1. WMoSTeSe2 [Cm, #8]: PET-OMat-S+D3(BJ) (machine-learned potential) V/N 20.7 Å3/atom
2. TaWCN [P-6m2], (11-20) surface, 4.4 Å film: PET-OMAD-S (machine-learned potential) specific surface energy 3.20 J m-2
3. Ta4AlC3 [P63/mmc, #194], Fe_Ta (3-fold site), 12.5% Fe doping: HISS+SOC N(E) within ~0.4 eV of EF 0.181 states/eV per atom
4. Au3In4Sb2 [P3m1, #156]: hybrid DFT (HSE06) (remark: doubtful) N(E) within ~0.4 eV of EF 0.288 states/eV per atom
5. Nb8Fe [Fmmm], (010) surface, 4.8 Å film: HISS N(E) within ~0.2 eV of EF 0.660 states/eV per atom
6. tetragonal silicon disulfide, Ir_Si, site fraction 1/8: DD-r2SCANH theoretical widest DOS gap near the Fermi level EF 1.281 eV, total magnetic moment per cell 1 μ_B, maximum spin magnetic moment on a single atom 0.566 μ_B
7. AuAg14Zn [Amm2, #38]: DFT (r2SCAN) a-axis lattice constant 9.499 Å, b 5.747 Å, unit-cell parameter c 10.03 Å
8. CsAgF3 [I4/mcm, #140]: DFT (PBEsol) a-axis lattice constant 6.295 Å, unit-cell parameter c 8.695 Å, mass per unit volume 5.739 g/cm3, ⟨dNN⟩ 2.316 Å, avg. distance from Cs to its 12 NNs 3.125 Å [experiment: a = 6.489, c = 8.52 Å (diffraction)]
9. Mg4La2PtCu [Amm2, #38], (010) surface, film 6.5 angstroms in thickness: mBEEF (remark: doubtful: it includes the strain energy of another functional's geometry) specific surface energy 0.94 J m-2
10. Mg2SeI2, V_Mg[0] in a sheet, 35-atom supercell: PBEsol+D3 electron work function 6.20 eV
11. BaTaRhO6 [P312]: DFT (PBEsol) magnetization M 0.22 μB/atom
12. Rb2Sb2SSe3 [P1, #1], Cs_Rb (next to 1 S and 5 Se), site fraction 1/8: PET-MAD-S 1.6 (machine-learned potential) energy of substitution 0.01 eV
13. AgIn4 [I4/m, #87], (110) surface, film 4.9 angstroms in thickness: DFT (r2SCAN) specific surface energy 0.39 J m-2
14. WMo2Cr [F-43m], (110) surface, 8.7 Å film: DFT (r2SCAN) (remark: doubtful) specific surface energy 3.08 J m-2
15. Pt3Pd2, film, in (110) orientation,, film thickness ~8 Å, {100}-oriented with respect to the parent cubic axes, Cu in place of the outermost Pd: DFT-LDA theoretical Eg 0.00 eV
16. Au4InGa2 [R-3m, #166], (10-11) surface, film 3.6 angstroms in thickness: HISS (remark: doubtful: it includes the strain energy of another functional's geometry) specific surface energy 0.53 J m-2
17. wurtzite indium arsenide [P63mc, #186]: PET-OMat-S+D3(BJ) (machine-learned potential) B0 53 GPa [experiment: InAs (F-43m): bulk modulus = 61 GPa]
18. TiTaRu6 [P4/mmm, #123], Ta_Ru[0] (next to 8 Ru and 4 Ti), 32-atom supercell: hybrid DFT (HSE06) N(E) within ~0.4 eV of EF 0.778 states/eV per atom
19. BaIrPdIn2 [Cmme, #67], Cd_In (5-fold site), site fraction 1/12: DFT (r2SCAN) a-axis lattice constant 6.684 Å, b 6.642 Å, unit-cell parameter c 10.84 Å, average distance from the dopant site to its 5 nearest neighbors 2.709 Å, relative variation of the volume per atom -0.254 %
20. Cd2ZnS2Te [Cm], (010) surface, 4.1 Å film: DFT-LDA E_vac − E_VBM 5.97 eV
21. CsAgCl3 [I4/mmm, #139], V_Ag[0] (6-fold site), 40-atom supercell: DFT (r2SCAN) average displacement of first-nearest-neighbor atoms away from the defect site 0.196 Å, maximum host-atom displacement 0.515 Å
22. Nb2Mo3N5 [P-6m2], neutral Mo vacancy (site 2 of 2), 40-atom cell: DFT (PBEsol) N(E) within ~0.4 eV of EF 0.417 states/eV per atom
23. Co2HfSi2 [I4/mmm, #139], Y_Hf, site fraction 1/5: r2SCAN+SOC energy of substitution -0.23 eV
24. Fe3Si [P4/mmm], neutral Si vacancy, 32-atom cell: DFT (PBEsol) (remark: doubtful) total magnetic moment per cell 32.93 μ_B